DFT results

orthorhombic Cu2GeSe3 (space group Imm2); LDA (remark: doubtful: it includes the strain energy of another functional's geometry); E_form -0.22 eV/atom [experimental value: formation enthalpy = -173.9 kJ/mol (298 K, EMF)]
HfZrCu2SnSiP2 (space group Pmm2), superlattice with 1/1 periodicity; r²SCAN; average DOS within approximately ±0.4 eV of the Fermi level 0.167 states/eV per atom
Rh4Ni (space group I4/mmm); LAK; calculated Eg 0.00 eV
Nb2CrRh (space group P4/mmm); r2SCAN-L (remark: doubtful: it includes the strain energy of another functional's geometry); E_form -0.17 eV/atom
SnSiO4 (space group Cmmm); PBEsol; median optical transition energy 10.29 eV
Ga2AlInPAs3 (space group Pmm2), superlattice with 2/2 periodicity; HSE06; calculated Eg 1.33 eV
CaF2 (space group Fm-3m); r²SCAN; volume per atom 13.4 Å3/atom [experimental value: volume = 13.59 Å³/atom (diffraction)]
YSiGe (space group P2/c), superlattice with 2/2 periodicity; PET-OMat-S (machine-learned potential); E_form -0.52 eV/atom
Mn2Rh2Co2AlGa (space group P-4m2), 1 + 1 superlattice; HSE06; calculated Eg 0.00 eV
NaCuMnTeSe (space group P3m1), superlattice with 2/2 periodicity; HSE06; E_form -0.79 eV/atom
Zr3Sn (space group P63/mmc); PET-OMat-S (machine-learned potential); E_form -0.36 eV/atom
ZrTiTaVN2 (space group Pmm2), superlattice with 1/1 periodicity; PBEsol; average DOS within approximately ±0.4 eV of the Fermi level 0.508 states/eV per atom
MnSeTe, 2D sheet, 2L, parallel, top-layer Se over bottom-layer Mn; HSE06; average DOS within approximately ±0.2 eV of the Fermi level 0.313 states/eV per atom; spin polarization ratio near the Fermi energy 74.54 %; largest on-site spin moment 3.890 Bohr magnetons
Na2SrCaSb2 (space group P-4m2), 1 + 1 superlattice; PBEsol (remark: doubtful); hole effective mass (harmonic mean over directions) 3.543 m_e
Ba2Sr2Hg3Ga (space group Pmm2), superlattice with 1/1 periodicity; rMS-RPBEl; average DOS within approximately ±0.4 eV of the Fermi level 0.828 states/eV per atom
HfSc2Au (space group P4/mmm); rSCAN (remark: doubtful: it includes the strain energy of another functional's geometry); E_form -0.40 eV/atom
BaSrRuNbO6 (space group F-43m), superlattice with 1/1 periodicity; PBEsol; volume per atom 12.7 Å3/atom
HfZrCoNi (space group Amm2); r2SCAN+rVV10; average DOS within approximately ±0.4 eV of the Fermi level 0.739 states/eV per atom
HfBiSb (space group P4/nmm), superlattice with 1/1 periodicity; rSCAN; average DOS within approximately ±0.4 eV of the Fermi level 0.313 states/eV per atom
Zn2CrWN4 (space group P3m1), 2 + 2 superlattice; HSE06; average DOS within approximately ±0.4 eV of the Fermi level 0.037 states/eV per atom
Ti3Ag3Pt2 (space group R-3m), superlattice with 1/1 periodicity; r²SCAN; volume per atom 16.3 Å3/atom
CoIrAl2 (space group P4/mmm), superlattice with 2/2 periodicity; HSE06; magnetic moment 0.12 Bohr magnetons per atom
Fe3Al (space group Fm-3m); PET-OMat-S (machine-learned potential); volume per atom 11.7 Å3/atom
NaCuBrI (space group P3m1); PBEsol (remark: doubtful); hole effective mass (harmonic mean over directions) 0.552 m_e
AgInSeS (space group Pm), superlattice with 1/1 periodicity; MACE-MPA-0 (machine-learned potential); Voigt–Reuss–Hill shear modulus 9.09 GPa; Young's modulus E in the Hill approximation 25.38 GPa; Poisson's ratio νH in the Hill approximation 0.395; longitudinal sound velocity vl (polycrystalline) 3.226 km s⁻¹; polycrystalline shear wave velocity 1.342 km s⁻¹; θD^el 149.9 K
RuNiPt4 (space group Amm2); r²SCAN; average DOS within approximately ±0.4 eV of the Fermi level 1.003 states/eV per atom; spin polarization ratio near the Fermi energy -7.94 %; largest on-site spin moment 1.462 Bohr magnetons
BaSr2CaIr4 (space group Pm), superlattice with 1/1 periodicity; PBEsol; volume per atom 26.9 Å3/atom
V2Ru3Ge2 (space group R3m); PBEsol; average DOS within approximately ±0.4 eV of the Fermi level 0.381 states/eV per atom
Co4Ni (space group Immm); MACE-MPA-0 (machine-learned potential); E_form 0.01 eV/atom
Hf4C2TeSe (space group R3m), superlattice with 1/1 periodicity; r2SCAN+SOC; average DOS within approximately ±0.4 eV of the Fermi level 0.162 states/eV per atom
Heusler FeCo2Ge (space group Fm-3m); r²SCAN; volume per atom 11.6 Å3/atom
CeSnO4 (space group R-3m), 2 + 2 superlattice; HSE06; volume per atom 12.0 Å3/atom